Simulation summary

In2PBi (space group I-42d) was studied in HSEsol, where its atomic volume equals 30.3 Å^3/atom.
CdIn4As4S (space group R3m) was studied in PET-OMAD-S (machine-learned potential), where its atomic volume equals 27.6 Å^3/atom.
RuNi3 (space group I4/mmm) was studied in PET-OMat-S (machine-learned potential), where its formation energy per atom equals 0.10 eV atom⁻¹.
Within r2SCAN+SOC, Cs2MoCl4Br2 (space group I4/mmm) is found to have a highest spin magnetic moment among all atomic sites of 1.691 Bohr magnetons and a maximum absolute local orbital moment of 0.017 Bohr magnetons.
Within HSE06, Rb4AlGa3Si2Ge2 (space group Imm2) is found to have a hole conductivity effective mass (directional harmonic mean) of 0.104 m_e and a mixing enthalpy with respect to P-6m2 Rb2Ga2SiGe and P-6m2 Rb2Al2SiGe of 1.737 meV atom⁻¹.
Within PBEsol, Rh4As4Se3S (space group Cm) is found to have a Voigt–Reuss–Hill shear modulus of 77.09 GPa, a Young's modulus E in the Hill approximation of 197.0 GPa, a maximum zone-centre vibrational frequency of the computational cell of 335.9 cm-1, a mixing enthalpy with respect to Pmn21 RhAsS and Pmn21 RhAsSe of 7.506 meV atom⁻¹, a ν (Hill average) of 0.278 and a polycrystalline longitudinal sound velocity of 5.692 km s⁻¹.
Cd2HgZn3Se6 (space group P3m1) was studied in r2SCAN+SOC, where its calculated energy gap equals 0.62 eV.
Within BEEF-vdW, HfPd2Cu (space group P4/mmm) is found to have an electronic DOS in a window of about ±0.2 eV centered on the Fermi energy of 0.930 states/eV per atom and a mean Fermi velocity ⟨vF⟩ of 2.595 10⁵ m/s.
Within r2SCAN, CsIBr2 (space group P63/mmc) (remark: doubtful) is found to have a hole conductivity effective mass (directional harmonic mean) of 2.041 m_e.
YLuSi2O7 (space group C2) was studied in r2SCAN+D3(BJ)-ATM, where its ε(0) equals 8.6.
Sc3N2 (space group P-3m1) was studied in HSE06, where its elastic tensor component C33 equals 249.4 GPa, its elastic tensor component C44 equals 52.08 GPa, its ν (Hill average) equals 0.236, its polycrystalline longitudinal sound velocity equals 8.013 km s⁻¹, its transverse acoustic velocity vT in polycrystalline form equals 4.710 km s⁻¹ and its θD from the mean sound velocity equals 644.1 K.
Cu2InAlS4 (space group I-42m) (on the lattice of Cu2GaAlS4) was studied in evGW@r2SCAN, where its calculated energy gap equals 1.91 eV.
Within PBEsol, orthorhombic BeSiN2 (pressure: 5 GPa) is found to have an atomic volume of 8.2 Å^3/atom. Measurements on BeSiN2 (Pna21) at ambient pressure find a volume of 8.36 Å³/atom (diffraction).
Ca5MgGe2O2 (space group Imm2) was studied in HSE06, where its formation energy per atom equals -1.51 eV atom⁻¹.
Within HSE06, BaSiF6 (space group R-3m) (uniaxial strain ∥ [0001]: +1%) is found to have a lowest optical-branch frequency at the BZ center (negative for an imaginary mode) of 35.59 cm-1.
H4PbNCl3 (space group R3) was studied in PBEsol, where its lowest optical-branch frequency at the BZ center (negative for an imaginary mode) equals 60.86 cm-1, its average high-frequency dielectric constant equals 3.641, its zero-frequency electronic refractive index (directional average) equals 1.908 and its optical anisotropy Δn (ne − no) equals 0.100.